First-principles data

* tetragonal La₂Au₈InAg in P-4m2, superlattice with 1/1 periodicity: WC (remark: doubtful: it includes the strain energy of another functional's geometry) energy of formation -0.5 eV per atom
* tetragonal ZrGeO₄ in I4₁/amd: MS2 (remark: doubtful: it includes the strain energy of another functional's geometry) energy of formation -2.7 eV per atom
* rhombohedral CdSc₂O in R-3m: SevenNet-l3i5 (machine-learned potential) (remark: doubtful: it relaxed to a cell whose proportions differ from the given one's by over 8%) energy of formation -1.4 eV per atom
* monoclinic ordered TiTe₀.₂₅S₀.₂₅Se₁.₅ in Pm: rev-vdW-DF2 energy of formation -1.1 eV per atom
* tetragonal Fe₃CoIn₄ in P4/mmm: PBEsol (remark: doubtful) energy of formation 0.2 eV per atom
* tetragonal AuAlZn in P4/nmm, superlattice with 3/3 periodicity: LDA (remark: doubtful: it includes the strain energy of another functional's geometry) energy of formation -0.2 eV per atom
* CuCoO₂ delafossite: RPA@r2SCAN energy of formation -1.0 eV per atom
* cubic Nb₆AlSb in F4₁32, superlattice with 2/2 periodicity: HSE06 (remark: doubtful: it includes the strain energy of another functional's geometry) energy of formation -0.3 eV per atom
* Nb3In in Pm-3n: r2SCAN energy of formation -0.1 eV per atom
* rhombohedral ZnHfO₃ in R3c: MS-B86bl (remark: doubtful: it includes the strain energy of another functional's geometry) energy of formation -2.5 eV per atom
* orthorhombic BaAgS₂ in Cmcm: TM (remark: doubtful: it includes the strain energy of another functional's geometry) energy of formation -1.1 eV per atom
* cubic inverse perovskite Ca₃GeO: vdW-DF-cx (remark: doubtful: it includes the strain energy of another functional's geometry) energy of formation -1.8 eV per atom
* CaMnSbH in P4/nmm: SCAN+rVV10 (remark: not the ground state; doubtful: it includes the strain energy of another functional's geometry) energy of formation -0.5 eV per atom
* tetragonal Ta₂Ni₃ in P4/nmm: LDA (remark: doubtful: it includes the strain energy of another functional's geometry) energy of formation -0.3 eV per atom
* triclinic In₂H₂SeS in P1, superlattice with 1/1 periodicity: LDA (remark: doubtful: it includes the strain energy of another functional's geometry) energy of formation -0.4 eV per atom
* tetragonal Mn₂FeIr₂CoGa₂ in P-4m2: r2SCAN (remark: doubtful: the cell's symmetry or starting geometry may have kept it from a lower structure) energy of formation -0.3 eV per atom
* monoclinic Pd₂NiPtSi₂ in P2₁/m, superlattice with 2/2 periodicity: AM05 (remark: doubtful: it includes the strain energy of another functional's geometry) energy of formation -0.7 eV per atom
* hexagonal ordered Ba₀.₅Sr₀.₅NiS₃ in P-6m2, superlattice with 1/1 periodicity: LDA (remark: doubtful: it includes the strain energy of another functional's geometry) energy of formation -1.0 eV per atom
* L12 MnNi3 in Pm-3m: PET-OMat-S (machine-learned potential) energy of formation -0.1 eV per atom
* beta-V₂N: r2SCAN+rVV10 energy of formation -1.1 eV per atom [measured: formation enthalpy -264.5 kJ/mol, or -0.9138 eV/atom (298 K)]
* tetragonal CaMgPb₂P₄ in I-4, superlattice with 3/3 periodicity: r2SCAN energy of formation -0.3 eV per atom
* tetragonal Nb₄FeCu in P4/nbm, superlattice with 1/1 periodicity: r2SCAN energy of formation 0.1 eV per atom
* tetragonal NiZn₃ in I4/mmm: PBEsol energy of formation -0.2 eV per atom
* Sr4BiSbBr2 in P21/m, 2 + 2 superlattice: r2SCAN energy of formation -1.7 eV per atom
* 1T-LiTiS₂ in P-3m1: RPA@r2SCAN energy of formation -1.7 eV per atom
* tetragonal ordered MnFe₂Si₀.₅Ge₀.₅ in P4/mmm, superlattice with 1/1 periodicity: PBEsol energy of formation -0.2 eV per atom
* hexagonal ScSb in P6₃/mmc: MACE-MPA-0 (machine-learned potential) energy of formation -0.9 eV per atom [measured: ScSb (Fm-3m): formation enthalpy -224 kJ/mol, or -1.161 eV/atom (298 K, direct synthesis calorimetry)]
* orthorhombic Cu₂Al in Pnma: PBEsol energy of formation -0.2 eV per atom [measured: Cu2Al (phase not stated): formation enthalpy -16.5 kcal/mol (298 K)]
* Sc4Fe4Si3Ge in Pm: PBEsol energy of formation -0.7 eV per atom
* rhombohedral InGaSe₃ in R3m: r2SCAN (remark: doubtful: it includes the strain energy of another functional's geometry) energy of formation -0.7 eV per atom
* Ta3Pt in Pm-3n: TPSS (remark: doubtful: it includes the strain energy of another functional's geometry) energy of formation -0.4 eV per atom
* tetragonal TaVIr₂ in P4/mmm, superlattice with 4/4 periodicity: SOGGA energy of formation -0.5 eV per atom